Computed values

Ti4GeSb2 (I4/mcm)
functional: r²SCAN
shear modulus: 56 GPa
Young's modulus: 140 GPa

Cs2Mo3O10 (C2/c)
functional: r2SCAN+U
energy of formation: -2.09 eV per atom
experiment: formation enthalpy -3077 kJ/mol (monoclinic, powder, 298.15 K, solution calorimetry)

V8Ga (R-3), (01-12)-oriented surface
functional: r²SCAN
surface energy: 2.45 J/m²

YNiC (P42/mmc), compare: mixture
functional: LDA
volume in LDA: 14.38 Å³ per atom
formation energy in LDA: -0.451 eV per atom

Ba2Cu6P5 (I4/mmm)
functional: r²SCAN
net moment: 0.00 μB per atom

MnPtAl (P63/mmc), (10-13)-oriented surface
functional: r²SCAN
work function: 4.30 eV

KFe2GeN (Cmcm)
functional: r²SCAN
largest atomic moment: 2.40 μB
magnetisation: 0.00 T
size of the spin polarisation at Fermi level: 0.00 %
lead of parallel spins over the best other order: -223 meV per magnetic atom

BaSr2AlO4F (I4/mcm)
functional: r²SCAN
net moment: 0.00 μB per atom

LiCuTe (F-43m)
functional: the RPA on a second structure type (on r2SCAN's orbitals)
relative energy of the ZrBeSi-type form by the RPA: 89 meV per atom
absolute RPA energy difference from the ZrBeSi-type form: 89 meV per atom

MgCrO4 (Cmcm)
functional: r²SCAN
net moment: 0.00 μB per atom

Mg2Ni2H5 (P4/mmm)
functional: r²SCAN
volume: 7.8 Å³ per atom

KCrF3 (I4/mcm)
functional: r2SCAN+U
largest atomic moment: 3.10 μB
magnetisation: 0.00 T
lead of parallel spins over the best other order: -3 meV per magnetic atom
experiment: KCrF3 (C2/m): ordered moment 3.34 μB (for Cr, at 10 K, by neutron diffraction, on a polycrystal)